Computed values

r²SCAN run on NbO2 (niobium dioxide) (I41/amd, no. 141) finished: volume = 11.8 Å³ per atom [lab value: NbO2 (I41/a): volume = 11.71 Å³/atom (diffraction)]
PET-OMat-S (machine-learned potential) run on Hf4ZrAg5 (P4/mmm) finished: lowest optical phonon at the zone centre (negative if imaginary) = 33.87 cm⁻¹
rSCAN run on NaAlSiO4 (I-4, no. 82) finished: calculated band gap = 5.68 eV
LDA run on CaNiF6 (R-3, no. 148) finished: calculated smallest direct gap = 1.586 eV
r2SCAN+D3(BJ) run on SnAu2H8 (P-1, no. 2), uniaxial strain ∥ [100]: +0.8% finished: longest distance from Au to its first shell of neighbours = 2.009 Å, mean transverse strain = -0.147 %
r²SCAN run on NaHCl2 (Pnnm, no. 58), uniaxial strain ∥ [010]: +3% finished: mean electron effective mass = 0.42 electron masses
BEEF-vdW run on Co3Au3Sn2 (P-4m2) (remark: doubtful) finished: calculated band gap = 0.00 eV
GGA-PBEsol run on L12 CoNi3 (Pm-3m, no. 221) (remark: doubtful: the cell is unstable against strain in DFT) finished: longitudinal speed of sound in a polycrystal = 6.449 km/s, transverse speed of sound in a polycrystal = 3.506 km/s, elastic Debye temperature = 533.8 K
PET-OMAD-S (machine-learned potential) run on Br (bromine) (I4/mmm, no. 139) (remark: doubtful: it includes the strain energy of another functional's geometry) finished: energy relative to the Cmce structure = 118.3 meV/atom
HSE run on V6Cr2Mo3In (Immm, no. 71), pressurized to 9 GPa finished: density of states within about 0.4 eV of the Fermi level = 0.533 states/eV per atom
PET-OMAD-S (machine-learned potential) run on Sr2SnO4 (P42/ncm), +3.6% biaxial strain in the (001) plane finished: volume = 15.4 Å³ per atom
r²SCAN run on Ti (titanium) (R-3m, no. 166), uniaxial strain ∥ [1-100]: -1.6% finished: volume = 17.3 Å³ per atom [lab value: unstrained Ti (P63/mmc): volume = 17.64 Å³/atom (diffraction)]
PET-OMat-S (machine-learned potential) run on YRu3AlBi (P-6m2, no. 187) finished: formation energy = -0.06 eV per atom
GGA-PBEsol run on Co3Ni7 (Amm2, no. 38), uniaxial strain ∥ [100]: +2% finished: lattice constant a = 3.542 Å, lattice constant b = 3.453 Å, lattice constant c = 17.07 Å, density = 9.350 g/cm³, mean distance to the nearest neighbour = 2.419 Å, shortest distance from Ni to its first shell of neighbours = 2.411 Å
GAM run on Mo4IrRhCu2 (P4/mmm, no. 123), -1.5% (001) biaxial strain finished: density of states within about 0.2 eV of the Fermi level = 1.172 states/eV per atom, energy relative to the unstrained cell = 7.329 meV/atom, mean in-plane stress, positive in tension = -5.624 GPa
GGA-PBEsol run on La2Rh4FeAs3 (P-4m2) (remark: doubtful) finished: spin polarisation near the Fermi level = -8.57 %, largest spin moment on one atom = 2.707 μB
HSE06+D3(BJ) run on V2MoS8 (Cmm2, no. 35) finished: density of states within about 0.4 eV of the Fermi level = 0.208 states/eV per atom
HSE06+BSE run on Kr (krypton) (Im-3m, no. 229), pressurized to 1.5 GPa finished: binding energy of the lowest direct exciton = 1.361 eV, energy of the lowest bright exciton = 7.421 eV, refractive index at 589 nm with excitons = 1.597 [lab value: Kr (solid, Fm-3m) at ambient pressure: exciton binding energy = 1.5 eV (Frenkel exciton, gap minus lowest exciton energy), refractive index = 1.346 (at 546.1 nm, solid at the triple point)]
r2SCAN+D3(BJ) run on MnV2S6 (C2/m) (remark: doubtful: it includes the strain energy of another functional's geometry) finished: formation energy = -0.96 eV per atom
HISS run on Ag2Pd2SbAs (P4mm, no. 99) finished: density of states within about 0.2 eV of the Fermi level = 0.333 states/eV per atom
rVV10 run on UIn3 (Pm-3m, no. 221) (remark: not the ground state) finished: elastic constant C12 = 42.84 GPa, elastic constant C44 = 44.92 GPa, largest spin moment on one atom = 2.399 μB, Poisson's ratio (Hill average) = 0.247, longitudinal speed of sound in a polycrystal = 3.475 km/s, transverse speed of sound in a polycrystal = 2.014 km/s [lab value: ordered moment = 1 μB (AuCu3 type, for U, neutron diffraction or Mössbauer)]
LDA run on LaC2 (Fm-3m), on the lattice of LaN2 finished: density of states within about 0.2 eV of the Fermi level = 0.871 states/eV per atom, mean Fermi velocity = 5.077 10⁵ m/s
r2SCAN+D3(BJ) run on C2P2O6Te2 (C2/c, no. 15), pressurized to 6 GPa finished: calculated band gap = 1.54 eV
r²SCAN run on α-PbO2-type germania (Pbcn, no. 60), -2% (010) biaxial strain finished: energy relative to the unstrained cell = 12.07 meV/atom, mean in-plane stress, positive in tension = -10.23 GPa